In experiments on Sr2YTaO6 (P21/c), the volume is 14.04 Å³/atom (293 K, diffraction). With revPBE+D3, we obtain for double perovskite Sr₂YTaO₆ a cell volume per atom of 14.1 Å3/atom. In experiments on NaLuS2 (R-3m), the volume is 21.49 Å³/atom (293 K, diffraction). Calculations on NaLuS₂ (R3̄m, no. 166) with r²SCAN+D3 yield a cell volume per atom of 21.1 Å3/atom.